NiAgCu5 (R3m)
functional: EAM (force field)
remark: without LO-TO splitting
highest-frequency Γ mode without LO–TO splitting: 267 cm^-1

Ag7Al (I4/mmm)
functional: vdW-DF
DOS near EF (about ±0.2 eV): 0.278 states/eV per atom

MoReS4 (P-6m2), at 1.5 GPa
functional: rev-vdW-DF2
DOS near EF (about ±0.2 eV): 0.585 states/eV per atom
largest local spin magnetic moment μ_spin: 0.000 μ_B

As2SeTe2 (R-3m)
functional: optB88-vdW
ΔHf: -0.09 eV per atom

SnSb3 (R-3m)
functional: SevenNet-0 (machine-learned potential)
elastic modulus C44: 21.52 GPa
Poisson's ratio (Voigt–Reuss–Hill average): 0.263
polycrystalline longitudinal elastic wave velocity vl: 2.974 km/s
aggregate shear-wave velocity VS: 1.687 km/s
Debye temperature from elastic wave velocities: 175.9 K

CaMnCl5 (C2/c)
functional: MACE-MPA-0 (machine-learned potential)
ΔHf: -1.65 eV per atom

C4H12Br4FeP (F-43m), at 1.5 GPa
functional: CHGNet 0.3.0+D3(BJ) (machine-learned potential)
volume per atom: 12.7 Å³ per atom

Ba3SrNi4O8 (Imm2), -0.5% uniaxial strain along [001]
functional: PBEsol
volume per atom: 15.0 Å³ per atom

Pb3SnS3Se (R3m)
functional: PBEsol
ΔHf: -0.52 eV per atom

SrCaPd2Al4Si2 (C2), +2.4% biaxial strain in the (100) plane
functional: r2SCAN
calculated band gap: 0.00 eV

CoPt2Cu (P4/mmm)
functional: BEEF-vdW
bulk elastic modulus: 185 GPa

InAl7As7Bi (Cm)
functional: PBEsol
me*: 0.08 m0

TaHf7N4 (P3m1), -0.8% biaxial strain in the (0001) plane
functional: PBEsol
volume per atom: 14.7 Å³ per atom

orthorhombic SrRuO3, +0.75% shear strain between [100] and [010]
functional: r2SCAN
average nearest-neighbor distance: 2.085 Å
distance from oxygen to the closest atom in its first coordination shell: 1.984 Å
first-shell O bond distance (max.): 1.990 Å

Zr4Ti2MoBi (Amm2)
functional: HSE06
ΔHf: -0.06 eV per atom

Rb2MgCdF6 (Fm-3m), +2% biaxial strain in the (001) plane
functional: PBEsol+D3
calculated smallest direct gap: 4.802 eV

C6H4S4 (P2_1/c), at 4.5 GPa
functional: r²SCAN+D3(BJ)
volume per atom: 11.3 Å³ per atom
expt.: C6H4S4 (P21/c) at ambient pressure: volume = 13.96 Å³/atom (150 K, diffraction)

Ga2TeSe2 (P1), -2.4% biaxial strain in the (001) plane
functional: PBEsol
remark: doubtful
me*: 0.13 m0

D03 Fe3Al
functional: HSEsol
DOS near EF (about ±0.2 eV): 0.611 states/eV per atom
electron spin polarization in an energy window around EF: -62.45 %
largest local spin magnetic moment μ_spin: 2.947 μ_B
expt.: ordered moment = 2.14 μB (D03, for Fe, the other Fe site, not Fe1)

Ti2WCo6Ni3 (R3m)
functional: PBEsol
elastic modulus C33: 476.2 GPa
elastic modulus C44: 111.2 GPa
Poisson's ratio (Voigt–Reuss–Hill average): 0.285
polycrystalline longitudinal elastic wave velocity vl: 6.485 km/s
aggregate shear-wave velocity VS: 3.556 km/s
Debye temperature from elastic wave velocities: 528.5 K

La2CoPt3Ge4 (P-4m2), spins ferromagnetic
functional: PBEsol
unit-cell edge length a: 4.284 Å
cell parameter along the c axis: 10.12 Å
density ρ: 10.84 g/cm^3
average nearest-neighbor distance: 2.647 Å

FePd3Cu (Cmcm)
functional: HISS
remark: doubtful: it relaxed to a cell whose proportions differ from the given one's by over 8%
net magnetic moment μ: 0.79 Bohr magnetons per atom

BaPtPb3 (I4mm)
functional: LDA
ΔHf: -0.51 eV per atom

Pb2LaNbO6 (C2/m)
functional: PBEsol
ΔHf: -2.33 eV per atom

Ba2C3 (Pnnm)
functional: PBEsol
hole effective mass (harmonic mean over directions): 0.973 m0

Ti3Te2Se (R32)
functional: optPBE-vdW
ΔHf: -0.74 eV per atom

F (Fmmm), at 6 GPa
functional: LDA
me*: 0.74 m0

C4H11NO2S (Pmn2_1)
functional: HSE06+D3
remark: doubtful: two programs disagree under rVV10
volume per atom: 8.5 Å³ per atom
expt.: volume = 8.89 Å³/atom (100 K, diffraction)

ordered Zr0.5Ti2.5C2 (P3m1)
functional: r2SCAN
unit-cell edge length a: 3.108 Å
cell parameter along the c axis: 15.38 Å
density ρ: 4.888 g/cm^3
average nearest-neighbor distance: 2.119 Å

B1 ZnO, +1.5% uniaxial strain along [001], other dimensions held
functional: PET-OMat-S (machine-learned potential)
strain-induced change in total energy: 1.346 meV per atom
uniaxial stress (tension positive): 2.792 GPa

monoclinic Ag2CO3
functional: TASK
remark: doubtful
hole effective mass (harmonic mean over directions): 1.077 m0

Mg4La4N4SO3 (Cm), +4.5% biaxial strain in the (001) plane, other dimensions held
functional: r2SCAN
remark: doubtful: two programs disagree under PBEsol
strain-induced change in total energy: 37.93 meV per atom